First-principles data

Formula  Symmetry  Case  Theory  Remark  Result  observed
tetragonal ordered Mg0.5Zn0.5O  P4/nmm, no. 129  external pressure of 1.5 GPa  PET-OMAD-S (machine-learned potential)  -  mean lattice thermal conductivity at 300 K 11.08 W/(m K); lattice thermal conductivity across the c axis at 300 K 11.48 W/(m K); lattice thermal conductivity along the c axis at 300 K 10.28 W/(m K); mean lattice thermal conductivity at 300 K with a single isotope of each element 11.30 W/(m K)  -
rhombohedral ZnPbO3  R32, no. 155  -  r²SCAN+rVV10  -  volume 12 Å³/atom  -
β-PbO2  P42/mnm  +0.5% biaxial strain in the (110) plane  PET-MAD-S 1.6+D3(BJ) (machine-learned potential)  -  lowest optical phonon at the zone centre (negative if imaginary) 29.33 cm⁻¹  -
tetragonal YTaAs  I4/mmm, no. 139  under biaxial strain of +1.5% in the (001) plane  GGA-PBEsol  -  lowest optical phonon at the zone centre (negative if imaginary) 118.0 cm⁻¹  -
Rh2CdHg3  Cmmm  -3% uniaxial strain along [010]  PBEsol+DMFT  -  theoretical band gap 0.0 eV  -
Ba2CaF6  Immm  -  HSE  -  theoretical band gap 8.7 eV  -
tetragonal Ti2AgCu  P4mm, no. 99  same cell size and shape as Hf2AgCu  r²SCAN  -  density of states within about 0.2 eV of the Fermi level 0.664 states/eV per atom; mean Fermi velocity 3.337 10⁵ m/s  -
monoclinic CoPtAl2  P21, no. 4  -  rVV10  doubtful: it includes the strain energy of another functional's geometry  energy of mixing from PtAl and CoAl in the P213 structure 21.25 meV/atom  -
orthorhombic CuAg  Pmmn, no. 59  -  r²SCAN  without LO-TO splitting  highest zone-center phonon 203 cm-1  -
HfRuRhGa  F-43m  -  PET-OMat-S (machine-learned potential)  -  formation energy -0.8 eV/atom  -
cubic Mn3ZnO4  P-43m, no. 215  -  GGA-PBEsol  not the ground state  bulk modulus 133 GPa  -
tetragonal Sn2TiO4  P42/mbc, no. 135  -  vdW-DF2  -  theoretical smallest direct gap 1.161 eV  optical gap 1.5 eV (roughly, the onset of the photovoltage, at an unstated temperature, by surface photovoltage spectroscopy, on a powder)
tetragonal Ni2CuSn  I4/mmm, no. 139  under biaxial strain of -1% in the (001) plane  r²SCAN  -  strain normal to the (001) plane 1.650 %  -
hexagonal KAgTe  P-6m2, no. 187  -  DFT-LDA  without LO-TO splitting  highest zone-center phonon 159 cm-1  -
cubic TiVMoCo  F-43m, no. 216  -  DFT-LDA  -  density of states within about 0.2 eV of the Fermi level 0.651 states/eV per atom; mean Fermi velocity 2.535 10⁵ m/s  -
trigonal NaBaLaI6  P3, no. 143  -  HSE  without LO-TO splitting  highest zone-center phonon 103 cm-1  -
LuSc3B8  P6/mmm  -  r²SCAN  -  density 5.312 g/cm³; mean distance to the nearest neighbour 2.055 Å; lattice constant a 6.330 Å; lattice constant c 3.571 Å; mean distance from Sc to its 12 nearest neighbours 2.550 Å; mean distance from Lu to its 12 nearest neighbours 2.570 Å  -
trigonal Zr2O  P-3m1, no. 164  -  GGA-PBEsol  -  bulk modulus 174 GPa  -
trigonal TiMo3Si2C6  P3m1, no. 156  +1.5% strain along [0001], no Poisson relaxation  GGA-PBEsol  without LO-TO splitting  highest zone-center phonon 739 cm-1  -
orthorhombic EuRuIrGe2  F222, no. 22  -  GGA-PBEsol  -  lattice constant a 5.926 Å; lattice constant b 5.925 Å; lattice constant c 10.20 Å; density 10.95 g/cm³; mean distance to the nearest neighbour 2.595 Å; mean distance from Eu to its 22 nearest neighbours 3.485 Å  -
orthorhombic VWRhAu  Pmmm, no. 47  -  MACE-MPA-0 (machine-learned potential)  -  volume 15 Å³/atom  -
tetragonal ordered Cd0.5Zn0.5Te  I-42d, no. 122  -  GW (G0W0@HSE06)  -  theoretical smallest direct gap 2.148 eV  -
orthorhombic InCuSb2  Cmmm, no. 65  -  optB88-vdW  doubtful  mean Fermi velocity 7.934 10⁵ m/s  -
rhombohedral BaZn2Si  R-3m, no. 166  same cell size and shape as BaCu2Si  GGA-PBEsol  -  resistivity from phonons at 300 K (in the basal plane) 31.30 μΩ cm; resistivity from phonons at 300 K (along c) 39.93 μΩ cm; electron-phonon coupling constant λ 0.723; electrons' mean free path at 300 K 4.343 nm  -